Calculated properties

formula	space group	system	theory	remark	result	measured
CsCl-type NiMn	-	+2% biaxial strain parallel to (001)	DFT (LDA)	-	volume per atom 11.5 Å³/atom	unstrained NiMn (Pm-3m): volume 13.23 Å³/atom (diffraction)
cubic AgCuNiSn	F-43m, no. 216	-	MACE-MPA-0 (machine-learned potential)	-	heat of formation 0.07 eV/atom	-
cubic CaBi3	Pm-3m, no. 221	-	PBE+D3	-	volume per atom 30.7 Å³/atom	-
half-Heusler TiPtGe	-	-	DFT-PBE	-	volume per atom 17.9 Å³/atom	-
LiCu3O2	R-3m	at 2.5 GPa	r2SCAN+D3(BJ)	-	hole effective mass (harmonic mean over directions) 0.526 m0	-
CuAu-ordered CuInSe2	-	+3% strain along [001], no Poisson relaxation	PET-OMat-S (machine-learned potential)	-	energy relative to the unstrained structure 4.795 meV/atom; uniaxial stress (+ tensile, − compressive) 1.988 GPa	-
monoclinic WMo2S6	Cm, no. 8	-	GFN1-xTB (tight binding)	-	hole effective mass (harmonic mean over directions) 0.864 m0	-
triclinic RuAg4	P-1, no. 2	-	DFT-PBEsol	not the ground state	ρ 11.03 g/cm3; average nearest-neighbor distance ⟨d_NN⟩ 2.806 Å; unit cell dimension a 4.036 Å; b 4.890 Å; lattice constant c 4.891 Å; average nearest-neighbor distance at the 12-coordinate Ru site 2.824 Å	-